According to PBE0@PBE, the (100) surface plane of orthorhombic MgSiN$_2$ (13.3 Å thick film) has an electron affinity (EA) of 1.9 eV.

At the PBEsol level, In3AlN4 (space group C2/m) shows a V/N of 12 Å^3/atom.

According to PBE, tetragonal RhCuAl$_4$ (space group I422, #97) (remark: without LO-TO splitting) has a highest phonon wavenumber at q = 0 (without LO–TO splitting) of 339 1/cm.

According to LDA, Zn2SiGeN4 (space group Pc) has an average distance d$_{avg}$ from Ge to the 4 nearest atoms of 1.850 Å and an average distance d$_{avg}$ from Si to the 4 nearest atoms of 1.745 Å.

At the PBEsol level, tetragonal In$_3$GaTe$_4$ (space group I-42m, #121) shows a V/N of 30 Å^3/atom.

At the HSE06@PBE level, the (11-20) surface of Zn3SeTe2 (space group P3m1) (8.5 Å film) shows a theoretical E$_g$^dir of 2.562 eV.

At the PBE level, the (11-20) surface plane of rhombohedral SnGeSeTe (space group R3m, #160) (6.3 Å thick film) shows a theoretical E$_g$^dir of 0.891 eV.

According to r²SCAN, La substituting for Sr in SrF2 (space group I4/mmm) (under -2.25% of biaxial strain in the (001) plane, 1 in 8) (remark: doubtful: it includes the strain energy of another functional's geometry) has a substitution energy E$_{sub}$ of 2.0 eV.

At the rev-vdW-DF2 level, a freestanding sheet of rhombohedral CrSiTe$_3$ (space group R-3, #148) (2-layer) shows an electron affinity (EA) of 4.7 eV.

At the MACE-MPA-0 (machine-learned potential) level, La3In4I (space group I4/mcm) shows a bulk elastic modulus of 51 GPa.

At the PET-MAD-S 1.6 (machine-learned potential) level, Ta2NbN3 (space group P-62c) shows a V/N of 11 Å^3/atom.

According to PBEsol, the (010) surface plane of orthorhombic WMoSi$_4$ (space group Cmmm, #65) (3.9 Å thick film) has a specific surface energy of 2.6 J/m^2.

According to MACE-MPA-0 (machine-learned potential), orthorhombic Ga$_5$P$_2$As$_3$ (space group Imm2, #44) has an arithmetic mean of the Voigt and Reuss shear moduli of 39.41 GPa, a Hill-averaged Young's modulus of 100.2 GPa, a polycrystalline Poisson's ratio ν (Hill average) of 0.271, a H$_V$ (empirical estimate) of 5.952 GPa, a polycrystalline P-wave velocity of 5.170 km/s and a v$_t$ (polycrystal) of 2.897 km/s.

According to HSE06@PBE, the (100) surface plane of γ-AlH$_3$ (8.1 Å thick film) has an electron affinity (EA) of 2.5 eV.

According to SevenNet-0 (machine-learned potential), the (100) surface plane of tetragonal Li$_2$AgF$_6$ (space group P4$_2$/mnm, #136) (7.1 Å thick film) has a specific surface energy of 0.3 J/m^2.

At the PBE level, monoclinic Sn$_2$GeN$_4$ (space group P2$_1$/m, #11) (remark: doubtful) shows a hole effective mass (harmonic mean over directions) of 5.310 m_0.

According to PW91, a substitutional Sn impurity at the Ge site (SnGe) (next to 4 Ge) in rhombohedral SiGe (space group R-3m, #166) (1 out of 16) (remark: doubtful: it includes the strain energy of another functional's geometry) has a substitution energy E$_{sub}$ of 0.5 eV.

At the PBE level, a substitutional F impurity at the O site (FO) (site 3 of 3) in orthorhombic TiO$_2$ (space group C222$_1$, #20) (1 out of 24) shows a substitution energy E$_{sub}$ of 0.6 eV.

According to PBEsol, the (11-20) surface of NiAs-type PtSn (space group P63/mmc) (4.1 Å film) has an average nearest-neighbor distance of 2.685 Å, a slab thickness d between the centres of the outermost atoms of 2.947 Å and a shortest interatomic contact of 2.685 Å.

At the r2SCAN+D3(BJ) level, a freestanding sheet of tetragonal AuBr (space group P4$_2$/ncm, #138) (3-layer) shows an E$_{vac}$ − E$_{VBM}$ of 5.5 eV.

At the PET-OMat-S (machine-learned potential) level, a neutral Au vacancy (VAu) in trigonal Li$_2$AuP (space group P-3m1, #164) (biaxial ε$_∥$ = +1.2%, (0001) plane in the ordered lattice's basis, cell size 72 atoms, μ$_i$ at pure-element values) shows a defect formation enthalpy ΔH$_f$ of 0.7 eV.

At the PBEsol level, tetragonal CrTiN$_2$ (space group P4/mmm, #123) shows a N(E) within ~0.2 eV of E$_F$ of 0.394 states/eV per atom, a mean Fermi speed of 4.922 10⁵ m/s, a spin polarisation near the Fermi level of 3.06 % and a largest local magnetic moment (spin contribution) of 2.288 μ_B.

According to PBEsol, trigonal Na$_2$AgCu$_3$Cl$_6$ (space group P31m, #157) has an electron effective mass of 0.29 m_0.

According to PBE+D3(BJ), the (11-20) surface plane of trigonal MgZn$_2$O$_3$ (space group P3m1, #156) (4.9 Å thick film) has a theoretical E$_g$^dir of 1.947 eV. In experiments on MgZn2O3 (alloy, P63mc), the band gap is 3.99 eV (film, optical transmission).